We ran SevenNet-0+D3(BJ) (machine-learned potential) on Be3ZnS3Se (P3m1) (remark: without LO-TO splitting) and found that its highest Γ-point phonon frequency is 630 1/cm.
When Mg2CdZn3O6 (P3m1) (-0.8% biaxial strain in the (10-10) plane) is calculated with DFT (PBEsol), the static k value is 19.0.
When Sc3NiAl5 (P-62m) is calculated with SCAN, the volume per atom is 17.5 Å^3/atom.
We ran r2SCAN meta-GGA on LuAlWO6 (P312) and found that its harmonic average of the effective mass of holes over crystal directions is 1.711 m0.
We ran GAM on MgPd3Pt2 (P-3m1) and found that its incompressibility is 131 GPa.
When MgHg2Zn2Te5 (Imm2) is calculated with MVS, the harmonic average of the effective mass of holes over crystal directions is 0.373 m0.
We ran HSE06+D3(BJ) on HBiS2 (C2/m) and found that its ΔEf is -0.34 eV per atom.
We ran DFT (PBEsol) on Ir2NiGa (P4/mmm) and found that its elastic tensor component C13 is 243.8 GPa, its elastic tensor component C33 is 351.0 GPa, its elastic tensor component C44 is 176.0 GPa, its Poisson's ratio (Hill) is 0.349, its longitudinal sound speed in the polycrystalline material is 4.938 km/s and its polycrystalline shear wave velocity is 2.379 km/s.
We ran TM on NaRhS2 (R-3m) and found that its volume per atom is 17.4 Å^3/atom.
When Gd3AlC (Pm-3m) is calculated with HSEsol, the computed band-gap energy is 0.00 eV.
When MgCu2Sn (Fm-3m) is calculated with DFT (PBEsol), the volume per atom is 15.8 Å^3/atom.
In experiments on unstrained AgAlSe2 (I-42d), the band gap is 2.55 eV. When silver aluminum selenide (AgAlSe2) (P3m1) (+1% uniaxial strain along [1-100]) is calculated with HSE06 hybrid DFT, the computed band-gap energy is 1.87 eV.
We ran HSE06 hybrid DFT on HfTiRh6 (P4/mmm) and found that its ΔEf is -0.85 eV per atom.
We ran r2SCAN meta-GGA on dolomite-type BaB2SnO6 (-1.5% biaxial strain in the (0001) plane, other dimensions held) and found that its computed minimum direct band gap is 5.096 eV.
When In2Ga2STeSe2 (Pm) is calculated with PET-MAD-S 1.6+D3(BJ) (machine-learned potential), the volume per atom is 27.7 Å^3/atom.
When SnBeSeTe (P63mc) is calculated with HSE06 hybrid DFT, the electron band mass is 0.42 m0.